Computed values

At the BEEF-vdW level, antifluorite sodium selenide shows a calculated energy band gap of 2.06 eV.

According to r2SCAN+rVV10, D022 titanium trialuminide has a mean atomic volume of 15.6 A^3/atom.

At the PBE+D3 level, Tl₃VS₄ (thallium vanadium sulfide) (space group I-43m) shows a calculated minimum direct band gap of 1.89 eV. When it is measured, the band gap is 1.76 eV (cubic, photoconductivity).

According to RPBE, diamond-cubic Ge (space group Fd-3m) (remark: without LO-TO splitting) has an ω_max(Γ) of 267 cm^-1. In the lab, it shows a highest zone-centre phonon of 300.5 cm⁻¹ (diamond cubic, 300 K, micro-Raman spectroscopy).

According to BEEF-vdW, AlN (aluminum nitride) (space group F-43m) has a calculated energy band gap of 3.56 eV. When it is measured, the band gap is 5.34 eV (zinc blende, indirect).

At the BEEF-vdW level, orthorhombic yttrium orthoferrite (space group Pnma) (remark: without LO-TO splitting) shows an ω_max(Γ) of 550 cm^-1.

According to HSE06 with spin-orbit coupling, Bi₂Mo₃O₁₂ (dibismuth trimolybdenum dodecaoxide) (space group P2₁/c) (on the r2SCAN structure) has a calculated minimum direct band gap of 3.47 eV. As measured, it has a band gap of 2.88 eV.

According to r2SCANh, hexagonal close-packed yttrium has a C33 of 96.0 GPa, a C44 of 29.7 GPa and a C66 of 29.3 GPa. As measured, it has a C33 of 76.9 GPa (hexagonal, single crystal, 298 K, adiabatic), a C44 of 24.3 GPa (single crystal) and a C66 of 24.7 GPa (hexagonal, single crystal, 298 K).

At the vdW-DF2 level, NiCeC₂ (space group Amm2) shows a net spin moment of 0.27 μB per atom.

According to DFT-LDA, scheelite-type sodium periodate has a lattice constant a of 5.204 Å and a c-axis length of 11.363 Å. When it is measured, a = 5.32, c = 11.93 Å (scheelite type).

According to r2SCAN+D4, Al₄BaSe₇ (space group Pc) has a lattice constant a of 7.659 Å, a b lattice parameter of 6.535 Å, a c-axis length of 14.735 Å and an angle between the a and c axes of 121.13 °.

According to AM05, NiMn (space group P4/mmm) has a m_spin(Mn) of 2.79 Bohr magnetons and a m_spin(Ni) of 0.00 Bohr magnetons. As measured, NiMn (tetragonal, P4/mmm) has an ordered moment of 4 μB (for Mn, 0 K).